Calculated properties

Formula  Symmetry  lab value  Functional  Result
monoclinic SrAg₂SiSe₂S₂  C2  -  DFT-r2SCAN  elastic constant (C44) 22.5 GPa; elastic constant (C55) 16.6 GPa; elastic constant (C66) 15.3 GPa; elastic constant (C15) -13.5 GPa; elastic constant (C25) -3.1 GPa; elastic constant (C35) -10.3 GPa
orthorhombic Hf₄Ga₃Al  Pmm2  -  DFT-r2SCAN  resistivity times mean free path along worst axis 28.7 ×10⁻¹⁶ Ω m²
cubic MgTaRuRh  F4̄3m  -  DFT-r2SCAN  states at the Fermi level per eV per atom of its element (Ta 5d) 0.056; states at the Fermi level per eV per atom of its element (Ru 4d) 0.099; states at the Fermi level per eV per atom of its element (Rh 4d) 0.094
V6Mn2Al  C2/m  -  DFT-r2SCAN  resistivity times mean free path along worst axis 34.0 ×10⁻¹⁶ Ω m²
cubic Sc₄C₃  I4̄3d  bulk modulus = 157 GPa  DFT-r2SCAN  gap slope with pressure -28.1 meV/GPa; theoretical gap slope with log volume 3.33 eV; theoretical least direct gap slope with log volume 3.33 eV; hydrostatic bulk modulus 118 GPa
monoclinic Ca₄PbS₅  C2/m  -  DFT-r2SCAN  mean Bader charge (Ca) 1.52 e; mean Bader charge (Pb) 1.06 e; mean Bader charge (S) -1.43 e
tetragonal HfNbMnFe  P4mm  -  DFT-r2SCAN  quadrupole coupling size (Nb) 10.1 MHz; highest NQR line (Nb) 1.68 MHz; field gradient Vzz (Mn) 0.81 ×10²¹ V/m²; field gradient's asymmetry (Mn) 0.00; quadrupole coupling size (Mn) 6.47 MHz; highest NQR line (Mn) 1.94 MHz
monoclinic C₁₅H₁₇N₃O₅  P2₁  -  r2SCAN + SOC  r2SCAN gap with the coupling 4.33 eV
tetragonal Ca₂ZnIn  P4/mmm  -  DFT-r2SCAN  colour CIELAB (L*) 79; colour CIELAB (a*) 3; colour CIELAB (b*) -5; colour CIELAB (C*) 6
monoclinic MnCr(PO₄)₂  P2₁/m  -  r2SCAN+U  bulk over shear modulus 1.47; longitudinal sound speed 6.18 km/s; transverse sound speed 3.69 km/s; mean sound speed 4.09 km/s; Debye temperature 547 K; minimum lattice thermal conductivity 1.5 W/(m K)
Cd2SeS  P-4m2  -  r2SCAN+rVV10  hole mass (in the ab plane) 0.75 m_e; hole mass (along c) 0.81 m_e
hexagonal CaHgSn  P6₃/mmc  -  DFT-r2SCAN  interband ε2 (0.5 eV) 11; interband ε2 (0.75 eV) 12; interband ε2 (1 eV) 54; interband ε2 (1.25 eV) 42; interband ε2 (1.5 eV) 24; interband ε2 (2 eV) 32